DFT results

## BiSb2I9Br6Cl18 (space group P-1)
rev-vdW-DF2 results
theoretical density: 3.85 g cm⁻³
ΔE vs. competing phases: 52 meV atom⁻¹

## La2YAlO6 (space group Cmc2_1)
r2SCAN+rVV10 results
theoretical density: 5.58 g cm⁻³
ΔE vs. competing phases: 62 meV atom⁻¹
atomization energy per atom: 7.06 eV atom⁻¹

## cadmium hydroxyfluoride (Cd(OH)F) (space group R3m), (01-12) surface
r2SCAN+rVV10 results
remark: may be polar
surface formation energy: 0.70 J/m²

## palladium(II) selenide (PdSe) (space group P4_2/m), (111) surface
DFT-r2SCAN results
workfunction: 5.01 eV

## Sr8Bi8O19 (space group P2_1/m)
r2SCANh results
calculated energy band gap: 1.98 eV

## Sr2NiRuO6 (space group I4/m)
DFT-r2SCAN results
remark: the magnetic order is undecided
magnetic moment: 0.40 μ_B/atom

## Aurivillius-phase SBT (100) surface (space group Cmc2_1)
the study of adsorption in HSE06 (starting from r2SCAN's structures) results
OH adsorption energy (HSE06): 2.18 eV

## bismuth(III) sulfide (Bi2S3) (space group C2/m)
r2SCAN+rVV10 results
formation energy from the elements: -0.39 eV atom⁻¹
measured: Bi2S3 (Pnma): formation enthalpy = -143.1 kJ/mol (298 K, tabulated standard enthalpy of formation)

## Hf2Mo3N6 (space group P63/mcm), (11-23) surface
DFT-r2SCAN results
workfunction: 3.31 eV

## Mg2ZnO3 (space group P4/mmm)
DFT-r2SCAN results
electronic dielectric permittivity ε_el (r2SCAN meta-GGA): 3.57

## CsAg2I3 (space group Pnma)
DFT-r2SCAN results
modulus of rigidity (G): 5 GPa
elastic modulus (E): 12 GPa

## MgAgAs-type TiPtGe
DFT-r2SCAN results
bulk modulus: 167 GPa

## SmTa26C27 (space group Fm-3m)
DFT-r2SCAN results
volume per atom: 11.3 Å³ per atom

## ThRuAlH2 (space group P6_3/mmc)
DFT-r2SCAN results
bulk modulus: 119 GPa

## perovskite cadmium hafnate
DD-RSH-CAM with spin-orbit coupling results
calculated energy by which the lowest direct gap exceeds the band gap with the DD-RSH-CAM functional: 0.00 eV

## NbPt5Si (space group P4/mmm)
r2SCAN+rVV10 results
formation energy from the elements: -0.71 eV atom⁻¹

## BeV2O4 (space group P21/c), (11-1) surface
r2SCAN+U results
surface formation energy: 1.81 J/m²

## SnO2 (space group Pbca)
DFT-r2SCAN results
theoretical density: 6.60 g cm⁻³
ΔE vs. competing phases: 62 meV atom⁻¹
atomization energy per atom: 4.75 eV atom⁻¹
measured: SnO2 (P42/mnm): cohesive energy = 330 kcal/mol (atomization energy per formula unit); SnO2 (cassiterite, P42/mnm): density = 6.95 g/cm³ (single crystal)

## NiTi2S4 (101) surface (space group C2/m)
DFT-r2SCAN results
surface formation energy: 0.51 J/m²

## NaBC (space group P-6m2)
DFT-HSE06 results
calculated lowest direct bandgap: 1.06 eV

## Ni3GeSi5 (0001) surface (space group P3m1)
RPBE results
RPBE adsorption energy of H: -0.17 eV
E_ads of CO (RPBE): -0.07 eV
RPBE-calculated ΔE_ads(H) − ΔE_ads(CO): -0.10 eV

## Li2MgGa4Te8 (210) surface (space group P1)
DFT-r2SCAN results
surface formation energy: 0.36 J/m²

## copper(I) perrhenate (CuReO4) (space group Fd-3m)
r2SCAN+U results
modulus of rigidity (G): 11 GPa
elastic modulus (E): 32 GPa

## Zr2N2Te (space group Immm)
DFT-r2SCAN results
modulus of rigidity (G): 51 GPa
elastic modulus (E): 134 GPa